Computed values

| compound | space group | system | theory | volume [A^3/atom] | experiment |
|---|---|---|---|---|---|
| rock-salt BaSe | - | - | GGA-PBE | 36.9 | volume = 35.94 Å³/atom (diffraction) |
| InAu3 | Pm-3m | - | MACE-MPA-0 (machine-learned potential) | 18.9 | InAu3 (Pmmn): volume = 17.98 Å³/atom (diffraction) |
| GeSi2 | Cm | - | PET-MAD-S 1.6 (machine-learned potential) | 21.0 | - |
| InB3N4 | P-6m2 | - | rev-vdW-DF2 | 12.1 | - |
| ZnLi6O4 | P4_2/nmc | - | RPBE | 9.8 | - |
| Ga3In2P4As | Imm2 | -1.6% isotropic strain within the (010) plane | GFN1-xTB (tight binding) | 23.3 | - |
| SnPb2S3 | P-3m1 | - | GGA-PBEsol | 25.0 | - |
| ZnHg2MgS4 | P3m1 | - | GGA-PBEsol | 23.1 | - |
| NbZrBaKO6 | F-43m | - | GGA-PBEsol | 13.7 | - |
| NbOCl3 | P4_2/mnm | - | rev-vdW-DF2 | 22.7 | volume = 23.40 Å³/atom (diffraction) |
| MoWO6 | P4cc | -1.5% isotropic strain within the (100) plane | CHGNet 0.3.0 (machine-learned potential) | 14.3 | - |
| W4Mo3 | Fmmm | - | GGA-PBEsol | 15.6 | - |
| rutile-type ZrO2 | P42/mnm | - | rigid-ion Morse (force field) | 12.8 | ZrO2 (P21/c): volume = 11.70 Å³/atom (diffraction) |
| anatase TiO2 | - | +2.4% axial strain in the [001] direction | GFN1-xTB (tight binding) | 10.3 | unstrained TiO2 (I41/amd): volume = 11.37 Å³/atom (298 K, diffraction) |
| InB2N3 | Cmcm | at 4 GPa | rev-vdW-DF2 | 10.4 | - |
| GaIn2As3 | I-4m2 | - | PBEsol+D3 | 26.4 | - |
| AlWTi | P-6m2 | at 2.5 GPa | RPBE | 16.1 | - |
| diamond (C) | - | - | r²SCAN | 5.7 | volume = 5.67 Å³/atom (313 K, diffraction) |
| BaCaTi2O6 | Amm2 | - | WC | 12.4 | - |
| Mg2AsBr | R3m | at 2 GPa | PBE+D3(BJ) | 26.2 | - |
| Sb2SeTe2 | R3m | - | PBE+D4 | 30.0 | Sb2SeTe2 (R-3m): volume = 30.32 Å³/atom (302 K, diffraction) |
| α-ZrNBr | - | -0.8% isotropic strain within the (001) plane | PBE+D3(BJ) | 21.2 | unstrained ZrNBr (Pmmn): volume = 21.37 Å³/atom (diffraction) |
| ZnS | P3m1 | - | PBE+D3(BJ) | 19.8 | ZnS (8-layer polytype, P63mc): volume = 19.71 Å³/atom (diffraction) |
| Mg6Ni3Cu2Zn2 | I-43m | - | GGA-PBE | 15.3 | - |
| Ge2GaSbTe5 | Cm | - | rev-vdW-DF2 | 30.0 | - |
| ScIn3N4 | R3m | - | GGA-PBEsol | 15.1 | - |
| PbFCl-type LaOI | P4/nmm | - | GGA-PBE | 29.4 | volume = 26.12 Å³/atom (diffraction) |
| Si2GeSn | R3m | - | r²SCAN | 24.2 | - |
| Ga3PAs2 | P3m1 | +1% biaxial strain in the (0001) plane | PET-MAD-S 1.6 (machine-learned potential) | 22.3 | - |
| GaInTe2 | C2/m | - | MACE-MPA-0 (machine-learned potential) | 28.4 | - |
| In2O | Pn-3m | - | DFT-LDA | 20.1 | - |
| Sn3Ag12Sb | Pmm2 | -0.8% axial strain in the [001] direction | PET-OMat-S (machine-learned potential) | 19.5 | - |